Computed values

Compound, Symmetry, System, Functional, Volume [Å³ per atom], expt.
monoclinic SnK₂SeTe, No. 11, "ε_[010] = +2.25%, uniaxial", r2SCAN meta-GGA, 40, -
tetragonal AuPtTaMg, No. 99, -, PET-OMat-S (machine-learned potential), 17, -
tetragonal Ru₂Sr₃O₇, -, -, DFT (PBEsol), 13, volume 12.96 Å³/atom (diffraction)
tetragonal RuV₅, No. 123, -, DFT (PBEsol), 13, -
cubic GeTe, No. 225, at 8 GPa, DFT-LDA, 23, GeTe (Fm-3m) at ambient pressure: volume 26.81 Å³/atom (diffraction)
rhombohedral BiSnSe₃, No. 148, -, HSE06+D3, 30, -
tetragonal Ti₂SiAsTe₂, No. 115, -, r2SCAN+rVV10, 21, -
tetragonal MnMgSi, No. 129, "ε_[001] = +2.4%, uniaxial", DFT (PBEsol), 15, -
orthorhombic PbGe₂SSe₂, No. 44, at 2 GPa, CHGNet 0.3.0 (machine-learned potential), 24, -
tetragonal CuBGeS₄, No. 82, -, PET-MAD-S 1.6 (machine-learned potential), 18, -
trigonal CaGeF₆, No. 163, -, r2SCAN meta-GGA, 14, -
orthorhombic InAuSr₂, No. 38, -, r2SCAN meta-GGA, 33, -
hexagonal ordered Ba₀.₅Sr₀.₅O, No. 187, "ε_[112̄0] = -2%, uniaxial", AM05, 18, -
bcc U, -, -, r2SCAN meta-GGA, 20, volume 22.03 Å³/atom (diffraction)
orthorhombic IrCoLa, No. 74, at 20 GPa, DFT-LDA, 15, -
Cd3MgZn2Se5Te, Cm, -, PET-OMAD-S (machine-learned potential), 27, -